Computed values

IrAl3 in P63/mmc by PBE => lattice parameter a 4.297 angstrom, c 7.793 angstrom, crystal density 7.280 g/cm³, average nearest-neighbour interatomic distance 2.523 angstrom [experiment: c = 7.756 Å (Na3As type)]
In2GaP3 in I-4m2 by r²SCAN0 => calculated E_gap 2.31 eV
In2AlPAs2 in Imm2, under +3% shear between [010] and [001] by PBEsol => hole eff. mass (directional harmonic avg.) 0.112 mₑ, strain energy 3.034 meV/atom, shear stress 1.286 GPa
InAlO3 in R-3 by PBEsol => Debye temperature ΘD from the average sound velocity 592.4 K
MoVSe4 in Cmmm by vdW-DF (remark: doubtful: it includes the strain energy of another functional's geometry) => ΔHf -0.37 eV/atom
CoPtNi2Si4 in Pm by r2SCAN => N(E) within ~0.2 eV of EF 0.279 states/eV per atom
SnBiSbTe4 in R3m by LDA => volume 31.8 Å3/atom
YInN2 in P4/mmm by PBE => N(EF) 0.027 states/eV per atom
ordered In0.5Ga0.5S in P-3m1, biaxially strained by -0.75% in the (0001) plane by PBE+D3(BJ) => lowest zone-centre optic mode frequency (negative when imaginary) 22.84 1/cm
HgZnS2 in P3m1, +1.6% biaxial strain in the (0001) plane, other dimensions held by PBE => calculated direct band gap 0.306 eV
CuBSi in P63/mmc by RPBE => N(E) within ~0.2 eV of EF 0.158 states/eV per atom
GaN in P63/mmc, lattice parameters set to AlN values by GW (G0W0@LDA) => calculated direct band gap 3.747 eV [experiment: unstrained GaN (wurtzite, P63mc): band gap = 3.4 eV (optical)]
Au2B3 in P63/mmc by revPBE (remark: doubtful) => N(E) within ~0.2 eV of EF 0.305 states/eV per atom
Mg2AsBr in R3m by LDA (remark: without LO-TO splitting) => highest Γ-point phonon frequency 339 1/cm
CdGeO3 in R-3c by WC => electron effective mass m* 0.18 mₑ
Sc5InN6 in Cmmm by PW91 => calculated direct band gap 0.547 eV
ordered In0.5Ga0.25Al0.25Sb in P-4m2, +2.4% (001) biaxial strain, out-of-plane dimension fixed by PBEsol => average nearest-neighbour interatomic distance 2.755 angstrom, shortest center-to-vertex distance in the In coordination polyhedron 2.842 angstrom, longest In bond length in the first coordination shell 2.846 angstrom
MgHg2O3 in Cmc21 by PBEsol => volume 15.4 Å3/atom
Mn2HgSn in Pmmm, +3% biaxial strain in the (100) plane by PBE => N(E) within ~0.4 eV of EF 0.683 states/eV per atom, maximum spin magnetic moment on a single atom 3.588 μ_B, strain energy 9.189 meV/atom, mean biaxial stress (tension positive) 2.630 GPa
WC-type VC, biaxially strained by -2% in the (0001) plane by r2SCAN => volume 9.0 Å3/atom [experiment: unstrained VC (Fm-3m): volume = 9.14 Å³/atom (diffraction)]
Pb6OSe5 in C2/m by SevenNet-0 (machine-learned potential) => Voigt–Reuss–Hill shear modulus 13.50 GPa, Young's modulus (Voigt–Reuss–Hill average) 34.62 GPa
GeSb2Te4 in R-3m by PBE (remark: doubtful) => N(E) within ~0.2 eV of EF 0.322 states/eV per atom
HfSnS4 in Pc by AM05+U => electron effective mass m* 0.55 mₑ
MnCo3 in R-3m, -1.5% (0001) biaxial strain, out-of-plane dimension fixed by PBE => N(E) within ~0.2 eV of EF 1.161 states/eV per atom, avg. Fermi velocity vF 2.831 10⁵ m/s, spin polarization near EF -39.35 %, maximum spin magnetic moment on a single atom 2.630 μ_B [experiment: unstrained Co0.75Mn0.25 (alloy, Fm-3m): ordered moment = 0.6 μB (for Co, average moment)]